| Formula | Symmetry | System | Method | Result | experimental value |
|---|---|---|---|---|---|
| zinc-blende InP | F-43m | -0.75% uniaxial strain along [001] | LDA | energy difference ΔE with respect to the unstrained lattice 0.271 meV/atom; uniaxial stress (tension positive) -0.446 GPa | - |
| KLaS2 | R-3m | +4.5% biaxial strain in the (0001) plane, other dimensions held | PET-OMAD-S (machine-learned potential) | lowest optical-branch frequency at the BZ center (negative for an imaginary mode) 66.94 cm-1 | - |
| alpha-zirconium | P6$_{3}$/mmc | at 4.5 GPa | PET-OMAD-S (machine-learned potential) | elastic constant C$_{44}$ 24.90 GPa; Poisson's ratio (Voigt–Reuss–Hill average) 0.379; aggregate compressional wave velocity V$_{P}$ 4.423 km s⁻¹; polycrystalline shear wave velocity 1.956 km s⁻¹; θ$_{D}$ from elastic constants 236.7 K | Zr (P63/mmc) at ambient pressure: C44 = 33.4 GPa (single crystal), longitudinal speed of sound = 4.65 km/s (polycrystal, 293 K), transverse speed of sound = 2.3 km/s, Debye temperature = 291 K (calorimetric, low-temperature limit); Zr (hcp, P63/mmc) at ambient pressure: Poisson's ratio = 0.33 (polycrystal, 97.6% purity, textured) |
| Al1 Zr3 | Pm$\bar{3}$m | - | r²SCAN | volume per atom 21 A^3/atom | volume = 21.18 Å³/atom (diffraction) |
| Al1 Cu6 Rh1 | P$\bar{6}$m2 | - | r²SCAN | ΔH$_{f}$ -0.1 eV/atom | - |
| Al6 N5 P1 | P31m | - | PET-OMAD-S (machine-learned potential) | volume per atom 12 A^3/atom | - |
| Au1 In1 Pd2 | P3m1 | - | GGA-PBEsol | (ρλ)_avg over directions 10.80 10⁻¹⁶ Ω m²; resistivity–mean free path product in the basal plane 9.596 10⁻¹⁶ Ω m²; ρλ along the c-axis 14.44 10⁻¹⁶ Ω m²; Poisson's ratio (Voigt–Reuss–Hill average) 0.413; aggregate compressional wave velocity V$_{P}$ 3.695 km s⁻¹; polycrystalline shear wave velocity 1.421 km s⁻¹ | - |
| B2 ruthenium aluminide | Pm$\bar{3}$m | -2% biaxial strain in the (001) plane | r²SCAN | resistivity–mean free path product in the basal plane 5.415 10⁻¹⁶ Ω m²; ρλ along the c-axis 5.617 10⁻¹⁶ Ω m²; energy difference ΔE with respect to the unstrained lattice 12.67 meV/atom; direction-averaged in-plane stress σ$_{ip}$ (positive for tension) -7.809 GPa | - |
| Au1 O2 Sc1 | P6$_{3}$/mmc | - | GGA-PBEsol | lowest optical-branch frequency at the BZ center (negative for an imaginary mode) 46.11 cm-1; direction-averaged lattice contribution to the thermal conductivity at room temperature 11.01 W/m·K; lattice contribution to the thermal conductivity normal to the c axis at room temperature 9.714 W/m·K; lattice thermal conductivity parallel to c (300 K) 13.60 W/m·K; average lattice thermal conductivity of the isotopically pure crystal at room temperature 11.02 W/m·K | - |
| ordered GaSb$_{0.75}$P$_{0.25}$ | P$\bar{4}$3m | - | PET-OMAD-S (machine-learned potential) | volume per atom 26 A^3/atom | - |
| ordered Ga$_{0.5}$Al$_{0.5}$Sb | P$\bar{4}$m2 | -1.2% biaxial strain in the (001) plane | GGA-PBEsol | average electron effective mass 0.11 m_e | - |
| GeS2 | I-42d | on the lattice of GeSe2 | GGA-PBE | hole effective mass (harmonic mean over directions) 2.024 m_e | - |